Simulation summary

We ran rev-vdW-DF2 on VMoW2Te8 (P3m1, trigonal) ((0001) plane strained biaxially by +1.5%, remaining dimensions unchanged) and found that its magnetic moment is 0.08 μB/atom.
When chromium sulfide chloride (CrSCl) (Pmmn, orthorhombic) ((001) plane strained biaxially by +1%, remaining dimensions unchanged) is calculated with HSE06 hybrid DFT, the magnetic moment is 1.00 μB/atom.
We ran rev-vdW-DF2+SOC on CrAs2Se6 (R3, rhombohedral) ((0001) in-plane biaxial strain of +2.4%) and found that its magnetic moment is 0.22 μB/atom.
We ran mBEEF on Co5MoTi6 (Immm, orthorhombic) and found that its magnetic moment is 0.27 μB/atom.
We ran EV93 on C14H20CuF12N2O2 (P2/c, monoclinic) (under 1.5 GPa) and found that its magnetic moment is 0.02 μB/atom.
We ran r2SCAN meta-GGA on VFe2Pd6 (Fmmm) (-2% uniaxial strain along [001]) (remark: doubtful) and found that its magnetic moment is 0.62 μB/atom.
When CoRu7W2 (P3m1, trigonal) (applied [1-100]–[0001] shear of +4.5%) is calculated with r2SCAN meta-GGA, the magnetic moment is 0.12 μB/atom.
We ran DFT (PBEsol) on Fe2Au3Ge (P63/mmc) and found that its magnetic moment is 1.02 μB/atom.
When CoNa2Se2 (Ibam, orthorhombic) (magnetic configuration: parallel) is calculated with BEEF-vdW, the magnetic moment is 0.59 μB/atom.
When DyIBr (P2_1/m, monoclinic) is calculated with HSE06+D3(BJ), the magnetic moment is 1.33 μB/atom.
When K3CrO4 (I-42m) is calculated with WC, the magnetic moment is 0.12 μB/atom.
We ran DFT-LDA on SnV2PtS8 (P2/m, monoclinic) and found that its magnetic moment is 0.15 μB/atom.
When C10H24N2NiO6 (C2, monoclinic) (under 1 GPa) is calculated with HSE06 hybrid DFT, the magnetic moment is 0.05 μB/atom.
We ran r2SCAN meta-GGA on Ni2Pt2Co3Mn (P-4m2, tetragonal) and found that its magnetic moment is 1.44 μB/atom.
We ran vdW-DF-cx on cobalt metagermanate (CoGeO3) (Cmcm, orthorhombic) (with the lattice vectors of MnGeO3) and found that its magnetic moment is 0.60 μB/atom.
We ran TM on FeMgO2 (P4/mmm, tetragonal) and found that its magnetic moment is 1.00 μB/atom.
When MnGa4CuSe8 (R3m, rhombohedral) (with the lattice vectors of CuIn4MnSe8) is calculated with HSE06 hybrid DFT, the magnetic moment is 0.28 μB/atom.
When ZrCrN2 (C2/m, monoclinic) (magnetic configuration: parallel) is calculated with WC, the magnetic moment is 0.54 μB/atom.
We ran r2SCAN meta-GGA on CoRu7 (R-3m, rhombohedral) and found that its magnetic moment is 0.55 μB/atom.
We ran LDA+U on KMoOsO6 (P312) (on the lattice of KCrOsO6) and found that its magnetic moment is 0.23 μB/atom.
We ran HSE06 hybrid DFT on Cu2ErAs2 (P-3m1, trigonal) and found that its magnetic moment is 0.58 μB/atom.
When RuBa3O5 (Immm, orthorhombic) is calculated with vdW-DF-C09, the magnetic moment is 0.09 μB/atom.
When MoMgF6 (Fm-3m, cubic) is calculated with SCAN, the magnetic moment is 0.25 μB/atom.
We ran TM on Ir3Fe (Pm-3m, cubic) (with the lattice vectors of UIr3) and found that its magnetic moment is 0.93 μB/atom.
We ran MS-B86bl on BiIrLaO6 (P-31c, trigonal) (with the lattice vectors of LaIrSbO6) and found that its magnetic moment is 0.11 μB/atom.
When Au7V (I4/mmm, tetragonal) is calculated with r2SCAN meta-GGA, the magnetic moment is 0.34 μB/atom.
When gallium ferrite (FeGaO3) (P6_3/mmc, hexagonal) is calculated with r2SCAN meta-GGA, the magnetic moment is 1.00 μB/atom. Experiment gives FeGaO3 (orthorhombic Pc2_1n, Pna21) a saturation moment per atom of 0.09 μB (ceramic, 5 K, vibrating sample magnetometry).
When RbCrSe2 (R-3m) (spins up-up-down-down) is calculated with TASK, the magnetic moment is 0.00 μB/atom.
When MnSbS2Br (C2/m, monoclinic) ((001) in-plane biaxial strain of -2%) is calculated with DFT (PBEsol), the magnetic moment is 1.00 μB/atom.
When VPtSSe3 (P3m1) (on the lattice of TaPtSSe3) is calculated with r2SCAN meta-GGA, the magnetic moment is 0.17 μB/atom.
We ran PBE0 on FeLi2O4 (Cmcm, orthorhombic) (remark: not the ground state) and found that its magnetic moment is 0.29 μB/atom.
When FeSb2O6 (P-31c, trigonal) is calculated with DFT-LDA, the magnetic moment is 0.46 μB/atom.